trigonal Na2BaMgP2O8 [P-3, #147], S_O center (5-fold site), 1-in-24 replacement | PBEsol | calculated largest gap near EF: 4.369 eV | calculated ε(lowest unoccupied) − ε(highest occupied): 4.369 eV
NaH2S2O4 [C2], P substituting for S (3-fold site), 1 in 8 | HSE06 | calculated largest gap near EF: 3.152 eV | calculated ε(lowest unoccupied) − ε(highest occupied): 1.833 eV | total magnetic moment per cell: 1 Bohr magnetons | maximum site-projected spin moment: 0.289 Bohr magnetons
trigonal In6Ga2Se7S [P3m1, #156] | LDA | calculated largest gap near EF: 0.293 eV | calculated ε(lowest unoccupied) − ε(highest occupied): 0.293 eV
AuAsS4 [P-1], Ge substituting for As, 16.7% Ge | rVV10 | calculated largest gap near EF: 0.762 eV | calculated ε(lowest unoccupied) − ε(highest occupied): 0.000 eV
cubic magnesium fluorotitanate (MgTiF6) [Fm-3m, #225], Au_Mg center, 1-in-8 replacement | r²SCAN+D3(BJ)-ATM | calculated largest gap near EF: 1.406 eV | calculated ε(lowest unoccupied) − ε(highest occupied): 1.396 eV
monoclinic LiZnCl3 [C2/m, #12], Cl_i⁰ center, 30 atoms per supercell | HSE06+D3(BJ) | calculated largest gap near EF: 3.555 eV | calculated ε(lowest unoccupied) − ε(highest occupied): 1.926 eV | total magnetic moment per cell: 1 Bohr magnetons | maximum site-projected spin moment: 0.493 Bohr magnetons
6H-zinc monosulfide, Hg_Zn center (site 1 of 3), 1-in-24 replacement | r²SCANh | calculated largest gap near EF: 3.094 eV | calculated ε(lowest unoccupied) − ε(highest occupied): 3.094 eV [experiment: undoped ZnS (6H, P63mc): band gap = 3.84 eV]
rhombohedral Sr3B2O6 [R-3c, #167] | r2SCAN | calculated largest gap near EF: 5.186 eV | calculated ε(lowest unoccupied) − ε(highest occupied): 5.186 eV
orthorhombic La2ScTaO7 [Imma, #74], Cd_Sc center, 1-in-4 replacement | PBEsol | calculated largest gap near EF: 3.157 eV | calculated ε(lowest unoccupied) − ε(highest occupied): 0.020 eV
Ruddlesden-Popper distrontium titanate, Ba_Sr center, 1-in-10 replacement | HSE06 | calculated largest gap near EF: 3.507 eV | calculated ε(lowest unoccupied) − ε(highest occupied): 3.507 eV [experiment: Sr2TiO4 (I4/mmm): optical gap = 3.46 eV (from a Tauc plot for an indirect gap, at an unstated temperature, by diffuse reflectance, on a powder)]
RbScHgF6 [P312] | r2SCAN | calculated largest gap near EF: 4.007 eV | calculated ε(lowest unoccupied) − ε(highest occupied): 4.007 eV
La2Zr2GeO9 [C2/m], P substituting for O (site 3 of 7), 1 in 18 | r²SCAN+D3(BJ)-ATM (remark: doubtful) | calculated largest gap near EF: 1.267 eV
MgCdZn4O6 [P3], neutral O vacancy (next to 1 Cd, 1 Mg and 2 Zn), 36-atom cell | evGW0@r²SCAN | calculated largest gap near EF: 3.287 eV | calculated ε(lowest unoccupied) − ε(highest occupied): 3.287 eV
tetragonal zinc cobaltite (ZnCo2O4) [I41/amd, #141] | mTASK | calculated largest gap near EF: 1.996 eV | calculated ε(lowest unoccupied) − ε(highest occupied): 1.996 eV [experiment: ZnCo2O4 (Fd-3m): band gap = 1.3 eV (film, x-ray photoemission and absorption with optical spectroscopy)]
monoclinic InGa3P3As [Pm, #6], P_In⁰ center, 32 atoms per supercell | vdW-DF-cx | calculated largest gap near EF: 0.460 eV | calculated ε(lowest unoccupied) − ε(highest occupied): 0.279 eV
orthorhombic Al4N3P [Cmc21, #36], V_N⁰ center (site 1 of 2), 48 atoms per supercell | PBEsol (remark: doubtful) | calculated largest gap near EF: 0.812 eV